First-principles data

crystal	space group	case	theory	remark	result	observed
Fe3Co2Pt	P2/m	-	GGA-PBE	-	formation energy -0.07 eV/atom	-
Ta₃NbC₄ (tantalum niobium carbide)	Cmmm, #65	lead dopant on a tantalum site (Pb_Ta) (site 2 of 2), sublattice concentration 1/12	optB88-vdW	-	density of states within about 0.4 eV of the Fermi level 0.335 states/eV per atom	-
rock-salt AgCl	Fm-3m	(110) surface, 9.6 Å film	GGA-PBE	-	ionization potential 5.39 eV	AgCl (Fm-3m): ionisation energy 6 eV (photoemission threshold)
WMoN2	P3m1	(11-20) surface, 8.7 Å film	GGA-PBEsol	-	work function 4.24 eV	-
Sn₃Pb₅S₂Se₂Te₄	P1, #1	-	MACE-MPA-0 (machine-learned potential)	-	bulk modulus 32 GPa	-
PbSn₄SeTe₄(100)	I4mm, #107	9.0 Å slab	r²SCAN+rVV10	-	electron affinity 4.07 eV	-
HfTiC2	P4/mmm	neutral Ti vacancy, 32-atom cell	GGA-PBEsol	-	density of states within about 0.4 eV of the Fermi level 0.266 states/eV per atom	-
rock-salt InP	-	-	GGA-PBEsol	doubtful	density of states within about 0.4 eV of the Fermi level 0.490 states/eV per atom	-
Rh	Fm-3m	Pt substituting for Rh, 1 in 27	LDA	doubtful: it includes the strain energy of another functional's geometry	substitution energy -0.06 eV	-
TiO₂ (titanium oxide)	-	slab cut parallel to the (001) plane, ca. 9 Å thick	r²SCAN	-	electron affinity 3.88 eV	-
VIr₃ intermetallic	I4/mmm, #139	copper dopant on an iridium site (Cu_Ir) (site 2 of 2), sublattice concentration 1/24	AM05	-	density of states within about 0.4 eV of the Fermi level 0.796 states/eV per atom	-
Al5P2As3	R3m	Pb substituting for Al (site 3 of 5), 1 in 15	r²SCAN	-	computed widest gap near the Fermi level 0.894 eV; computed gap between filled and empty levels 0.000 eV	-
Mg₂SnGeO₄	Pm, #6	-	HSE06@PBE	-	computed band gap 2.60 eV	-
Ti₃CN₂(001)	Immm, #71	9.0 Å slab	PET-OMAD-S (machine-learned potential)	-	surface energy 2.83 J/m2	-
InGaPAs	Pmm2, #25	neutral phosphorus on the arsenic site (P_As), 32-atom simulation cell, with respect to the elemental phases	MACE-MPA-0 (machine-learned potential)	-	formation energy -0.08 eV	-
InAlSe₃ (indium aluminum selenide)	R3c, #161	(112̄0)-oriented surface, 10.0 Å slab	GGA-PBEsol	-	electron affinity 4.94 eV	-
CeO₂ (cerium oxide)	I4₁/amd, #141	-	LDA	-	lattice constant a 4.230 Å; lattice constant c 11.61 Å	-
SnGeO4	P-421m	(001) surface, 18.3 Å film	PBE0@PBE	-	computed smallest direct gap 2.534 eV	-
Ga₄Al₄SiGe₃O₂₀	P1, #1	-	GGA-PBE	-	electron effective mass 0.36 m_e	-
Ti₅S₈ (titanium sulfide)	C2/m, #12	chlorine dopant on a sulfur site (Cl_S) (site 2 of 3), sublattice concentration 1/16	PET-OMat-S (machine-learned potential)	-	substitution energy -0.13 eV	-
ZrTiO₄ (zirconium titanium oxide)	P2₁2₁2, #18	-	HSE03	-	computed smallest direct gap 3.963 eV	ZrTiO4 (alloy, Pbcn): band gap 3.65 eV (diffuse reflectance at room temperature)
BiSbSeTe2	R3m	sheet, 2 layers	PBEsol+D3(BJ)	-	computed smallest direct gap 0.483 eV	-
SrHfP2	R-3m	-	GGA-PBEsol	-	lattice constant a 3.852 Å; lattice constant c 20.41 Å	-
GaAl₅PSb₂As₃	Pm, #6	-	PET-OMat-S (machine-learned potential)	-	volume 25.2 Å³/atom	-
GeSi5N8	I-4	Al substituting for Si (site 2 of 2), 10% Al	MS2	-	net spin moment of the cell 1 μB; largest spin moment on one atom 0.071 μB	-
Ga2SeS	P3m1	sheet, 1 layer	MACE-MPA-0+D3(BJ) (machine-learned potential)	-	cleavage energy 0.33 J/m2	-
NiCu2Zn	P4/mmm	neutral Cu-on-Zn antisite, under -1.6% of biaxial strain in the (001) plane, 32-atom cell	GGA-PBEsol	-	density of states within about 0.4 eV of the Fermi level 0.301 states/eV per atom	-
W₂Ta₃ intermetallic	Fmmm, #69	-	r²SCAN	-	lattice constant a 3.225 Å; lattice constant b 4.632 Å; lattice constant c 22.84 Å	-
MoGe2	Pnma	(001) surface, 4.3 Å film	GGA-PBEsol	-	work function 4.12 eV	-
LiAsSe₂(110)	C2/m, #12	21.6 Å slab	HSE06@PBE	doubtful: the cells may differ in a second way, such as a distortion that only some of them made, so their differences needn't come from the stated change	computed band gap 0.62 eV	bulk LiAsSe2 (Cc): band gap 1.11 eV (powder)
YN	Fm-3m	(001) surface, 9.6 Å film	LDA	-	electron affinity 3.33 eV	-
HfTi₂N₃ (hafnium titanium nitride)	P2/m, #10	-	WC	-	density of states within about 0.4 eV of the Fermi level 0.415 states/eV per atom	-